Calculated properties

* Bi2CN17 [P1, no. 1], dopants on nearby sites: HSE06+D3(BJ) theoretical widest gap in the density of states around EF 1.600 eV, theoretical energy gap between occupied and unoccupied states 1.600 eV, net spin magnetic moment per cell 2 Bohr magnetons, largest atomic spin magnetic moment 0.491 Bohr magnetons
* CsAuTe2Se [C2/c, no. 15]: r²SCAN theoretical widest gap in the density of states around EF 0.935 eV, theoretical energy gap between occupied and unoccupied states 0.935 eV
* Mg2SiO4 [Cmc21]: LMBJ theoretical widest gap in the density of states around EF 6.983 eV, theoretical energy gap between occupied and unoccupied states 6.983 eV; vs experimental value: Mg2SiO4 (Pnma): optical gap = 8.4 eV (optical absorption and reflectivity)
* Ba2LaTaO6 [R-3, no. 148]: DD-RSH-CAM theoretical widest gap in the density of states around EF 6.386 eV, theoretical energy gap between occupied and unoccupied states 6.386 eV
* InAl3P2As2 [Amm2, no. 38]: DFT-LDA theoretical widest gap in the density of states around EF 0.896 eV, theoretical energy gap between occupied and unoccupied states 0.896 eV
* CuHfNS [R-3m, no. 166], S-site As (As_S), 1 out of 8: optPBE-vdW theoretical widest gap in the density of states around EF 0.463 eV, theoretical energy gap between occupied and unoccupied states 0.000 eV
* AlB2P2As [C2, no. 5], P-site Sb (Sb_P) (next to 2 Al and 2 B), 1 out of 12: B1WC theoretical widest gap in the density of states around EF 1.304 eV, theoretical energy gap between occupied and unoccupied states 1.304 eV
* La3Y2LuO9 [P3m1, no. 156], O-site N (N_O) (next to 2 La, 1 Lu and 1 Y), N doping level: 3.7%: r²SCAN theoretical widest gap in the density of states around EF 1.552 eV, theoretical energy gap between occupied and unoccupied states 1.552 eV